Simulation summary

According to G0W0@r2SCAN, plus r2SCAN's shift by spin-orbit coupling, AgAlTe2 in I-42d (on the r2SCAN+rVV10 structure) has a theoretical VBM–CBM gap of 2.2 eV. When it is measured, the band gap is 2.27 eV.

According to r2SCAN, orthorhombic LiClO₄ in Pnma has a theoretical VBM–CBM gap of 6.8 eV.

At the G0W0@r2SCAN level, zinc-blende GaSb in F-43m (on the r2SCAN+rVV10 structure) shows a theoretical VBM–CBM gap of 1.0 eV. Measurements on it find a band gap of 0.81 eV (zinc blende, 0 K, temperature-dependent photoluminescence).

According to optB88-vdW, ZnS2 in Pa-3 has a theoretical VBM–CBM gap of 1.4 eV. In the lab, it shows a band gap of 2.7 eV.